First-principles data

1. rhombohedral ZnCdMg2O4 (No. 160), pressure: 4.5 GPa: WC volume 10 Å³ per atom
2. orthorhombic HfSi5C4Ge2 (No. 25): GGA-PBEsol (remark: doubtful: it includes the strain energy of another functional's geometry) energy of formation 0.1 eV per atom
3. CrBr2 (P-1), -1% biaxial strain in the (001) plane: PBE+D3(BJ) largest spin moment on one atom 3.376 μB, energy relative to the unstrained cell 1.170 meV/atom, mean in-plane stress, positive in tension -0.595 GPa
4. trigonal LaYO3 (lanthanum yttrium oxide) (No. 156): GGA-PBE volume 15 Å³ per atom
5. monoclinic ordered Al0.5Ga1.5O3 (No. 8), ε_biax = +2% in the (010) plane, all other strains zero: PBE0@PBE calculated band gap 4.9 eV [experiment: Al0.5Ga1.5O3 (alloy, monoclinic beta, C2/m): band gap = 5.15 eV (film, XPS energy loss onset)]
6. orthorhombic PbSiGe6 (No. 38), uniaxial [010] strain of +1.6%, laterally clamped: GGA-PBE calculated band gap 0.0 eV
7. tetragonal GaAlSc2Sb4 (No. 123): PBE+SOC density of states within about 0.2 eV of the Fermi level 0.500 states/eV per atom
8. monoclinic ordered As2S1.5Te1.5 (No. 12), pressure: 3 GPa: PBE+D3(BJ) volume 23 Å³ per atom
9. tetragonal BAlP2 (No. 115): HSE06@PBE calculated band gap 1.3 eV
10. cubic Ru3Ta (No. 221): GGA-PBE density of states within about 0.2 eV of the Fermi level 1.150 states/eV per atom, mean Fermi velocity 4.696 10⁵ m/s
11. trigonal CGeSi (No. 156): GGA-PBEsol volume 14 Å³ per atom
12. Mn4N (Pm-3m): GGA-PBEsol (remark: doubtful) energy of formation -0.3 eV per atom [experiment: formation enthalpy = -130.5 kJ/mol (298 K)]
13. trigonal InAl2Ga3N3P3 (No. 157), +3% (11-20) biaxial strain: GGA-PBE lattice constant a 6.287 Å, lattice constant c 6.097 Å, density 4.185 g/cm³, mean distance to the nearest neighbour 2.109 Å, shortest distance from N to its first shell of neighbours 1.987 Å, longest distance from N to its first shell of neighbours 2.047 Å
14. Nb3WO8 (Cmmm), at 6 GPa: optB88-vdW density of states within about 0.4 eV of the Fermi level 0.443 states/eV per atom
15. hexagonal ReNbS2Se2 (No. 187), -3% (0001) biaxial strain: optB88-vdW volume 20 Å³ per atom
16. Ga5InN6 (P2/m), on the lattice of Sc5InN6: r²SCAN mean electron mass 0.22 electron masses
17. thortveitite-type indium disilicate, pressure: 5 GPa: GGA-PBE (remark: doubtful) hole mass (harmonic mean over directions) 2.053 m_e
18. tetragonal CSiO4 (No. 109), ε_[110] = -1.2%, uniaxial: GGA-PBEsol mean electron mass 0.48 electron masses
19. rhombohedral AlInO3 (No. 155): SevenNet-0 (machine-learned potential) volume 11 Å³ per atom
20. CsScNb2O7 (P4/mmm): MACE-MPA-0 (machine-learned potential) volume 16 Å³ per atom
21. tetragonal NiScRbN2 (No. 115): GGA-PBE volume 19 Å³ per atom
22. monoclinic ordered Mg0.5Zn0.5O (No. 12): HSE06@PBE calculated band gap 4.1 eV [experiment: Mg0.5Zn0.5O (alloy, P63mc): band gap = 4.5 eV (film)]
23. Sc2PtGa (Fm-3m): SCAN density of states within about 0.2 eV of the Fermi level 0.478 states/eV per atom, mean Fermi velocity 5.728 10⁵ m/s
24. orthorhombic CdMgSeTe (No. 25): GGA-PBEsol hole mass (harmonic mean over directions) 0.293 m_e
25. cubic GaFe3B (No. 221), moments aligned ferromagnetically: WC net moment 0.8 μB per atom
26. orthorhombic BiNbO4 (bismuth niobate) (No. 65), pressure: 4 GPa: MACE-MPA-0+D3(BJ) (machine-learned potential) volume 14 Å³ per atom [experiment: BiNbO4 (P-1) at ambient pressure: volume = 13.55 Å³/atom (diffraction)]
27. rhombohedral AgCrS2 (silver chromium disulfide) (No. 160), spins antiparallel between neighbouring (0001) planes: GGA-PBE largest spin moment on one atom 3.129 μB [experiment: AgCrS2 (R3m): ordered moment = 2.66 μB (for Cr, at 1.5 K, by neutron diffraction, on a powder)]
28. cubic ordered Sn0.5Si0.5O2 (No. 216): GGA-PBE volume 23 Å³ per atom
29. Ba2SnO4 (I4/mmm): GGA-PBEsol volume 16 Å³ per atom [experiment: volume = 16.17 Å³/atom (diffraction)]
30. tetragonal SnSiTe (No. 129), +0.8% (001) biaxial strain: rev-vdW-DF2 (remark: doubtful) energy relative to the unstrained cell 1.051 meV/atom
31. orthorhombic ordered NiGe0.5Si0.5 (No. 26), +0.5% (010) biaxial strain: GGA-PBE density of states within about 0.2 eV of the Fermi level 0.271 states/eV per atom, energy relative to the unstrained cell 0.485 meV/atom, mean in-plane stress, positive in tension 1.293 GPa
32. cubic perovskite NbBaO3 (No. 221): GGA-PBE (remark: doubtful) density of states within about 0.2 eV of the Fermi level 0.246 states/eV per atom